With PW91, we obtain for monoclinic O<sub>3</sub>SnZn in No. 12 (under uniaxial strain of +1.5% in the [001] direction) a volume per atom of 12.9 Å³ per atom.
Calculations on TaAl2 in Fm-3m with PW91 yield a N(E) within ~0.2 eV of E<sub>F</sub> of 1.071 states/eV per atom and a ⟨v<sub>F</sub>⟩ of 3.566 10⁵ m/s.
Calculations on orthorhombic Co<sub>3</sub>NiSi<sub>8</sub> in No. 65 (biaxial ε<sub>∥</sub> = -0.8%, (001) plane) with PBEsol yield a lattice parameter a of 7.459 Å, a b of 10.57 Å, a lattice constant c of 3.788 Å, a volumetric mass density of 5.119 g/cm^3, a mean nearest-neighbour distance of 2.283 Å and a shortest Ni nearest-neighbour distance of 2.319 Å.
With PBE, we obtain for Pb2ZrHfO6 in R3m (-0.8% uniaxial strain along [0001]) a calculated band-gap energy of 3.04 eV.
With GW (G0W0 from PBE), we obtain for epsilon-FeSi (remark: doubtful: the step to a band edge, which was taken from another method's bands, may not hold here) a calculated band-gap energy of 0.20 eV. Experiment gives it a band gap of 0.06 eV (cubic, single crystal, electrical resistivity).
Calculations on orthorhombic BaO<sub>6</sub>SrZr<sub>2</sub> in No. 38 (under uniaxial strain of -2.4% in the [001] direction) with rigid-ion Morse (force field) yield a volume per atom of 14.4 Å³ per atom.
With optB88-vdW, we obtain for trigonal Pb<sub>4</sub>SiSn in No. 156 (under 4.5 GPa) a volume per atom of 34.6 Å³ per atom.
Calculations on orthorhombic Co<sub>4</sub>Fe<sub>3</sub>Pt in No. 65 with EAM (force field) (remark: doubtful: it relaxed to a cell whose proportions differ from the given one's by over 8%) yield a wavenumber of the lowest-lying optical phonon at the Brillouin zone centre (negative if imaginary) of 78.57 cm-1.
With PBE+D3(BJ), we obtain for trigonal SSeZr in No. 156 a volume per atom of 23.1 Å³ per atom.
With rigid-ion Morse (force field), we obtain for Ba2CaSn3O9 in P4/mmm an arithmetic mean of the Voigt and Reuss shear moduli of 90.04 GPa, a Young's modulus (Voigt–Reuss–Hill average) of 226.3 GPa, a stiffness matrix element C11 of 277.1 GPa, a stiffness matrix element C12 of 97.24 GPa, a stiffness matrix element C13 of 92.20 GPa and a stiffness matrix element C33 of 279.0 GPa.
Calculations on monoclinic PtTe<sub>4</sub>V in No. 10 with PBE+D3(BJ) yield an enthalpy of formation of -0.27 eV per atom.
Calculations on PbFCl-type BaBrF with LDA yield a hole effective mass m<sub>h</sub>* harmonically averaged over directions of 1.056 m_e.
With SevenNet-0 (machine-learned potential), we obtain for tetragonal As<sub>4</sub>AuGd<sub>2</sub> in No. 115 a volume per atom of 22.3 Å³ per atom.
Calculations on rhombohedral CdNiO<sub>6</sub>Ti<sub>2</sub> in No. 146 (lattice fixed to that of NiZnTi<sub>2</sub>O<sub>6</sub>) with PBEsol (remark: doubtful) yield a hole effective mass m<sub>h</sub>* harmonically averaged over directions of 2.709 m_e.
Calculations on trigonal Al<sub>2</sub>NP in No. 156 with PBE0 yield a calculated band-gap energy of 0.94 eV.
With PBE, we obtain for monoclinic PtS<sub>4</sub>Sn in No. 10 (remark: doubtful: it includes the strain energy of another functional's geometry) an enthalpy of formation of -0.37 eV per atom.